First-principles data

K4PtP2S8 (P-1)
functional: B3LYP
elastic-constant Debye temperature TD: 143.0 K

VZn₃ (Fm3̄m, cubic)
functional: PBEsol
wavenumber of the lowest-lying optical phonon at the Brillouin zone centre (negative if imaginary): 160.1 1/cm

Ti₄Si₃GeSe₄ (I4̄2m, tetragonal)
functional: PBEsol
theoretical density: 5.770 g/cm3
mean distance to the closest neighbouring atom: 2.578 Å
a-axis lattice constant: 4.935 Å
cell length c: 15.70 Å
average of the 4 shortest interatomic distances from the Se site: 2.641 Å

CaCuAl6 (P4/mmm)
functional: vdW-DF-cx
volume: 19 Å³ per atom

Li₂Ca₄PNSe₂ (I4/mmm, tetragonal)
functional: r2SCAN+D3(BJ)-ATM
hole eff. mass (directional harmonic avg.): 0.435 m_0
maximum zone-centre phonon frequency ω_max of the modelled cell: 720.1 1/cm

wurtzite CdO (P63mc), started as Cmc21
functional: vdW-DF3-opt2
volume: 17 Å³ per atom
lab value: CdO (Fm-3m): volume = 12.95 Å³/atom (diffraction)

MnFeAl (P4/nmm, tetragonal)
functional: r2SCAN
remark: doubtful: it relaxed to a cell whose proportions differ from the given one's by over 8%
volume: 12 Å³ per atom

W₃Mo₅ (Im3̄m, cubic)
functional: optB88-vdW
volume: 16 Å³ per atom

Sc₂BaSnO₆ (R3, rhombohedral)
functional: LAK
remark: doubtful
hole eff. mass (directional harmonic avg.): 3.050 m_0

LiCa₂AgBr₆ (R3, rhombohedral)
functional: r2SCAN
me*: 0.41 m_0

GeSe2 (P3121)
functional: r2SCAN
wavenumber of the lowest-lying optical phonon at the Brillouin zone centre (negative if imaginary): 30.46 1/cm

NbNiCuAl (P63mc)
functional: vdW-DF3-opt1
calculated VBM–CBM gap: 0.0 eV

Ni₄GaAl₃ (P4/mmm, tetragonal)
functional: HISS
electronic DOS in a window of about ±0.2 eV centered on the Fermi energy: 0.275 states/eV per atom

ScAlB₂N₄ (Pm, monoclinic)
functional: PBEsol
hole eff. mass (directional harmonic avg.): 1.250 m_0

YZn (Cmcm, orthorhombic), on the lattice of YAl
functional: HSE06
remark: doubtful: it relaxed to a cell whose proportions differ from the given one's by over 8%
calculated VBM–CBM gap: 0.0 eV
lab value: unstrained YZn (Pm-3m): band gap = 0 eV (a metal, no gap)

Mg₅AsP₇ (Cm, monoclinic)
functional: PBEsol
me*: 0.25 m_0

Li₂TlGaTe₄ (I4̄, tetragonal)
functional: PET-OMAD-S+D3(BJ) (machine-learned potential)
ΔHf: -0.4 eV per atom

LaScCu2Ga2 (P-3m1), at 3 GPa
functional: PET-OMAD-S (machine-learned potential)
remark: without LO-TO splitting
highest Γ-point phonon frequency: 227 1/cm

NbTe₂Br₂ (P1̄, triclinic)
functional: SevenNet-l3i5+D3(BJ) (machine-learned potential)
remark: doubtful: it relaxed to a cell whose proportions differ from the given one's by over 8%; without LO-TO splitting
highest Γ-point phonon frequency: 225 1/cm

Rb₂CaMgF₆ (Fm3̄m, cubic)
functional: PBEsol0
calculated smallest direct gap: 9.804 eV

AlInSi2O7 (C2)
functional: HSE06
theoretical density: 4.388 g/cm3
mean distance to the closest neighbouring atom: 1.690 Å
a-axis lattice constant: 6.382 Å
lattice parameter b: 8.188 Å
cell length c: 4.604 Å
angle β between the conventional lattice vectors a and c: 102.8 deg

HfPdAgIn (F4̄3m, cubic)
functional: sX-LDA
volume: 18 Å³ per atom

Cu2ZnCl4 (I-42m)
functional: PET-OMat-S (machine-learned potential)
remark: without LO-TO splitting
highest Γ-point phonon frequency: 267 1/cm

cubic Hf₃N₄ (I4̄3d, cubic)
functional: GW (G0W0 from r2SCAN)
calculated smallest direct gap: 1.630 eV
lab value: band gap = 1.8 eV (cubic Th3P4 type, nearly direct; spectroscopy combined with theory, soft X-ray spectroscopy)